First-principles data

Experimentally, unstrained CdS (wurtzite, zincblende) has a hole mass of 0.8 m_e (300 K). According to LDA (VWN), zinc-blende CdS (shear strain of +2.25% between the [110] and [001] directions) has a harmonic mean of the directional hole effective masses of 0.263 m₀.
In experiments on unstrained Ag (Fm-3m), the volume is 16.87 Å³/atom (diffraction). According to MS-PBEl, Ag (Fm-3m) (+1.5% biaxial strain in the (111) plane) (remark: doubtful: the k-mesh, or the interpolation on it, may be too coarse) has a cell volume per atom of 17 Å³/atom.
At the PBEsol+DMFT level, tetragonal CoNi₅PdPt (P4/mmm, tetragonal) (+1% axial strain along [110] at fixed cross-section) shows a maximum long-time d-shell magnetic moment in the paramagnetic phase of 1.589 μ_B and a largest unscreened (instantaneous) d-shell local moment of 1.869 μ_B.
According to DFT-PBEsol, orthorhombic CuPd₂W (Fmmm, orthorhombic) (remark: doubtful: it relaxed to a cell whose proportions differ from the given one's by over 8%) has an E_f of 0.1 eV/atom.
At the DFT (LDA) level, tetragonal BaCoRhSn₂ (P4/nmm, tetragonal) (remark: doubtful) shows an average DOS within approximately ±0.2 eV of the Fermi level of 0.857 states/eV per atom.
At the PBEsol+DMFT level, rhombohedral CCuN₂ (R3̄m, rhombohedral) (uniaxial [0001] strain of -3%) shows a calculated energy band gap of 0.0 eV.
At the EAM (force field) level, FePt3Ni4 (Immm) shows a polycrystalline shear modulus in the Voigt-Reuss-Hill approximation of 55.73 GPa, an E_VRH of 153.1 GPa, a Poisson's ratio from the Hill-averaged bulk and shear moduli of 0.374, a polycrystalline longitudinal sound velocity of 4.286 km/s, an isotropic aggregate VS of 1.925 km/s and a ΘD (elastic) of 281.7 K.
At the PET-OMat-S (machine-learned potential) level, tetragonal GaIn₄Zn₃Zr₈ (I4/mmm, tetragonal) shows a polycrystalline shear modulus in the Voigt-Reuss-Hill approximation of 37.21 GPa, an E_VRH of 98.44 GPa, an elastic stiffness coefficient c11 of 127.2 GPa, an elastic stiffness coefficient c12 of 72.78 GPa, an elastic stiffness coefficient c13 of 78.55 GPa and an elastic stiffness coefficient c33 of 118.7 GPa.
At the DFT-r2SCAN level, Ru2CoSi (F-43m) (on the lattice of Fe2CoSi) shows a total magnetic moment per atom of 0.8 μ_B/atom.
According to DFT (LDA), orthorhombic Ag₂BiPd₃ (Cmmm, orthorhombic) (remark: doubtful: it includes the strain energy of another functional's geometry) has an E_f of -0.1 eV/atom.
In experiments on Li2O4U (Pnma), the volume is 11.73 Å³/atom (diffraction). At the DFT-HSE06 level, tetragonal Li₂O₄U (I4/mmm, tetragonal) shows a cell volume per atom of 14 Å³/atom.
At the DFT (LDA) level, cubic AlPd₃ (Pm3̄m, cubic) (remark: doubtful: it includes the strain energy of another functional's geometry) shows an E_f of -0.6 eV/atom.